{"formula": "MgIrRuMnC", "sg": "Pmmm", "xc": "r2SCAN+rVV10", "remark": "not the ground state", "theoretical E_g [eV]": 0.0}
{"formula": "Br2Cl4Pb3", "sg": "P-3m1, No. 164", "xc": "HSE06+BSE", "n(589 nm) with excitonic effects": 2.463}
{"formula": "α-B2Mo", "case": "-1% uniaxial deformation along [1-100]", "xc": "HSE", "mean atomic volume [Å3/atom]": 9, "observed": "unstrained B2Mo (P6/mmm): volume 8.27 Å³/atom (diffraction)"}
{"formula": "Cd2SiGeO6", "sg": "R-3", "case": "R-3 order with 0% unlike pairs", "xc": "r²SCAN", "mean atomic volume [Å3/atom]": 11}
{"formula": "LuScSi", "sg": "I4/mmm, No. 139", "case": "under biaxial strain of -1% in the (001) plane", "xc": "GGA-PBEsol", "mean atomic volume [Å3/atom]": 21}
{"formula": "AlBGa2P3Sb", "sg": "P3m1, No. 156", "case": "under biaxial strain of -0.75% in the (0001) plane", "xc": "GGA-PBEsol", "density of states within about 0.2 eV of the Fermi energy [states/eV per atom]": 0.171, "energy difference ΔE with respect to the unstrained lattice [meV per atom]": 1.064, "average of the two in-plane principal stresses (tension taken as positive) [GPa]": -1.168}
{"formula": "BiO2", "sg": "I41/amd, No. 141", "xc": "rSCAN", "density of states within about 0.4 eV of the Fermi energy [states/eV per atom]": 0.284}
{"formula": "Si2V", "sg": "Pnma, No. 62", "xc": "LDA", "ΔH_f [eV atom⁻¹]": -0.4, "observed": "Si2V (P6222): formation enthalpy -30 kcal/mol (298 K)"}
{"formula": "ScCu4Cd", "sg": "F-43m", "xc": "HSE", "mean atomic volume [Å3/atom]": 15}
{"formula": "NbO7Sr2Ta", "sg": "Amm2, No. 38", "xc": "GGA-PBEsol", "mean atomic volume [Å3/atom]": 14}
{"formula": "GeORb", "sg": "I4/mmm, No. 139", "xc": "LDA", "density of states within about 0.2 eV of the Fermi energy [states/eV per atom]": 0.187}
{"formula": "ZnInGaO4", "sg": "Imma", "xc": "GGA-PBEsol", "electron band mass [m₀]": 0.20, "observed": "ZnInGaO4 (amorphous): electron mass 0.34 m_e"}
{"formula": "LaNi7O12", "sg": "Im-3, No. 204", "case": "at a pressure of 9 GPa", "xc": "HSE", "maximum local spin moment [μ_B]": 1.096}
{"formula": "Ru5Ta2", "sg": "R-3m, No. 166", "xc": "HSE", "ΔH_f [eV atom⁻¹]": 0.2}
{"formula": "AlIrLa", "sg": "P-62m, No. 189", "xc": "GGA-PBEsol", "ΔH_f [eV atom⁻¹]": -0.8}
{"formula": "β-Si2Sr", "sg": "I41/amd, No. 141", "xc": "r²SCAN", "mean atomic volume [Å3/atom]": 23, "observed": "volume 22.63 Å³/atom (diffraction)"}
{"formula": "Sc2Sn", "sg": "P4/nmm", "xc": "PET-MAD-S 1.6 (machine-learned potential)", "remark": "without LO-TO splitting", "highest Γ-point phonon frequency [cm-1]": 250}
{"formula": "CuIrRuZn", "sg": "F-43m, No. 216", "case": "using the FeIrCuZn cell parameters", "xc": "v2-sregTM", "average v_F [10⁵ m/s]": 2.374}
{"formula": "CdInSSb", "sg": "R3m, No. 160", "xc": "r²SCAN", "mean atomic volume [Å3/atom]": 30}
{"formula": "Al2S2Se3", "sg": "Cm, No. 8", "case": "+1% uniaxial deformation along [010]", "xc": "r2SCAN+D3(BJ)", "electron band mass [m₀]": 0.65}
{"formula": "Zr5PbSe8", "sg": "C2/m", "xc": "r2SCAN+rVV10", "density of states within about 0.4 eV of the Fermi energy [states/eV per atom]": 0.501}
{"formula": "As3GaIn3P", "sg": "P3m1, No. 156", "case": "+1.5% biaxial strain in (0001), no Poisson relaxation", "xc": "HSE", "theoretical E_g [eV]": 0.4}
{"formula": "Ca2MoO5", "sg": "C2", "xc": "LAK", "theoretical E_g [eV]": 3.5}
{"formula": "S3Zr", "sg": "P21/m, No. 11", "xc": "HSE06+D3", "electron band mass [m₀]": 0.71}